Simulation summary

- TaIrSi2 [Pmc21]: PBEsol calculated VBM–CBM gap 0.00 eV
- Sr₂TeBr₂ [R3̄m, #166], +1.5% uniaxial strain along [0001]: r²SCAN+D3(BJ) (remark: without LO-TO splitting) highest phonon wavenumber at q = 0 (without LO–TO splitting) 162 cm^-1
- Pd₂ZrCa [P4/mmm, #123]: optB88-vdW mean density of states in a window of roughly ±0.2 eV centred on EF 0.668 states/eV per atom
- InVSbF₆ [P3, #143]: LDA calculated VBM–CBM gap 0.51 eV
- Co2Al5 [C2/m]: PBEsol calculated VBM–CBM gap 0.00 eV
- HfSi₂GeSe₈ [Cmm2, #35]: HSE06 mean density of states in a window of roughly ±0.4 eV centred on EF 0.235 states/eV per atom
- cupric oxide [R3m, #160]: r2SCAN volume per atom 11.1 Å^3/atom [measured: CuO (C2/c): volume 10.13 Å³/atom (diffraction)]
- In₂AlN₃ [Imm2, #44]: GW (G0W0@r²SCAN) calculated VBM–CBM gap 1.50 eV
- TlYTe₂ [R3̄m, #166]: PBEsol softest optical mode frequency at q = 0 (negative if unstable) 47.41 cm^-1
- SnPbSi2O8 [C2/m]: r2SCAN volume per atom 10.3 Å^3/atom
- SnInAu₆ [P6̄m2, #187]: MACE-MPA-0 (machine-learned potential) softest optical mode frequency at q = 0 (negative if unstable) 22.19 cm^-1
- Y2Ga2Se [R-3m]: r²SCAN+SOC mean density of states in a window of roughly ±0.2 eV centred on EF 0.216 states/eV per atom
- CoNbSi₂ [P4/nmm, #129]: optB86b-vdW (remark: doubtful: it includes the strain energy of another functional's geometry) ΔHf -0.54 eV atom⁻¹
- Al₃As₂Sb [Pmn2₁, #31]: PET-MAD-S 1.6 (machine-learned potential) (remark: without LO-TO splitting) highest phonon wavenumber at q = 0 (without LO–TO splitting) 370 cm^-1
- ordered CdS₀.₂₅Se₀.₂₅Te₀.₅ [P4̄2m, #111], +4.5% shear strain between [001] and [100]: HSE06 calculated direct gap Eg,dir 1.267 eV, strain energy 4.218 meV per atom, σ_shear 0.968 GPa
- RbBa2AgBr6 [R3]: r2SCAN volume per atom 39.9 Å^3/atom